DFT results

| Formula | Space group | Case | Method | Remark | Result | experimental value |
|---|---|---|---|---|---|---|
| Ca3PI3 | Pm-3m | - | r2SCAN+rVV10 | - | E_form -1.64 eV per atom | - |
| ordered Mg0.75Zn0.25O | Pm-3m | (310) face | DFT (r2SCAN) | - | surface formation energy 1.48 J m⁻² | - |
| ThIr2Si2 | I4/mmm | - | DFT (PBEsol) | - | magnetization M 0.00 μB per atom | - |
| HfPd3 | P63/mmc | - | DFT (r2SCAN) | - | magnetization M 0.00 μB per atom | - |
| Ti2Mo5S13 | P63/m | - | DFT (r2SCAN) | - | E_form -1.07 eV per atom | - |
| CoIrP | P4/nmm | - | DFT (r2SCAN) | - | theoretical energy gap 0.00 eV | - |
| ZrRu6P4 | P-6m2 | (20-21) face | PET-MAD | - | transition-state energy for N2 dissociation (MLIP energies and geometries) 0.30 eV; MLIP molecular adsorption energy of N2 (MLIP-relaxed structures) -1.03 eV; machine-learned force field (MLFF) energy of side-by-side N2 dissociation products at MLFF-optimized geometries -0.85 eV | - |
| MgMoO4·H2O | C2/c | - | DFT (r2SCAN) | - | electron self-trapping energy 1.00 eV; electron polaron level below the CBM 2.27 eV; energy level below the CBM of an electron self-trapped on Mo 2.27 eV | - |
| HoNiSb | F-43m | - | DFT (r2SCAN) | - | density 9.22 g/cm3; energy above the convex hull of competing phases -101 meV atom⁻¹ | - |
| FeGaO2Cl2 | P21 | - | r2SCAN+U+rVV10 | - | exfoliation energy 10.9 meV Å⁻²; exfoliation energy excluding the vdW contribution 2.2 meV Å⁻² | - |
| Ba2PI | R-3m | - | hybrid DFT (HSE06) | - | theoretical lowest direct bandgap 1.92 eV | - |
| ZnAl2O(BO3)2 | R32 | - | r2SCAN+rVV10 | - | E_form -2.70 eV per atom | - |
| Lu2O2S | P63/mmc | - | DFT (r2SCAN) | - | E_form -3.45 eV per atom | - |
| NiZrTe | I4/mmm | - | r2SCAN+rVV10 | - | density 7.11 g/cm3; energy above the convex hull of competing phases 351 meV atom⁻¹; cohesive energy 4.91 eV per atom; density of states at the Fermi energy 0.65 per eV per atom | - |
| Li3VS4 | P-43m | - | r2SCAN+rVV10 | - | magnetization M 0.00 μB per atom | - |
| Ca3(PO4)2 | R-3m | - | DFT (r2SCAN) | - | ε_∞ (r2SCAN) 3.03 | - |
| Pt/Co3/Ag1 stack under −2.4% strain | - | - | spin-polarised PBEsol | - | surface work function 4.65 eV | - |
| ZrIr5AuAl3 | P4/mmm | - | DFT (r2SCAN) | - | atomic volume 14.6 Å^3/atom | - |
| TiBe | Pm-3m | (111) surface | DFT (r2SCAN) | - | surface formation energy 2.74 J m⁻² | - |
| CsBi3F10 | Fm-3m | - | DFT (r2SCAN) | - | theoretical energy gap 4.91 eV | - |
| RbNaZrF6 | P3m1 | - | DFT (PBEsol) | - | theoretical lowest direct bandgap 6.83 eV | - |
| Ca2(BF4)F3 | C2/m | - | hybrid DFT (HSE06) | - | theoretical energy gap 9.26 eV | - |
| hexagonal CsCdBr3 | - | Se on the Br site (Se_Br) | r2SCAN+rVV10 | - | room-temperature linewidth of the acceptor emission band 0.50 eV; defect Huang-Rhys factor S 61.4 | - |
| Ag11Sb | Cmcm | (310) face | DFT (r2SCAN) | - | surface formation energy 0.77 J m⁻² | - |
| HfTe3O8 | Ia-3 | - | DFT (r2SCAN) | - | E_form -1.77 eV per atom | - |
| 1T-TiS2 | P-3m1 | - | rev-vdW-DF2 | - | atomic volume 18.8 Å^3/atom | volume 19.14 Å³/atom (diffraction) |
| NdPt3Si | P4mm | - | DFT (r2SCAN) | 4f levels left out | theoretical energy gap 0.00 eV | band gap 0 eV (metallic, no gap) |
| CaGeCl4 | P2/c | - | vdW-DF-cx | - | density 2.68 g/cm3; energy above the convex hull of competing phases 25 meV atom⁻¹ | - |
| NaZn(CO3)(OH) | Pc | - | DFT (r2SCAN) | - | E_form -1.61 eV per atom | - |
| ReRhPd2Pt | P-3m1 | (0001) face | learned potential, on a structure that it relaxed and DFT didn't | - | O adsorption energy from a machine-learned potential (structure relaxed with the same potential) 1.33 eV; MLIP adsorption energy of OOH (MLIP-relaxed structure) 4.04 eV; difference in adsorption energies (O minus OOH) from geometry optimisation with a machine-learned force field -2.72 eV | - |
| 4H-SiC, doped with 10^16.1 cm⁻³ Be, grown at 2000 °C with anion share 1 | - | - | HSE06 defect energies in mass action | - | solid solubility as log10(atoms/cm³) 18.25 | - |
| 0.8 µm layer of doped (1 × 10¹⁵/cm³) In4AsP3 | - | - | PBE phonon scattering with HSE06-matched bands in an energy-diffusion equation | - | electron drift velocity under breakdown conditions 0.512 10⁷ cm/s | - |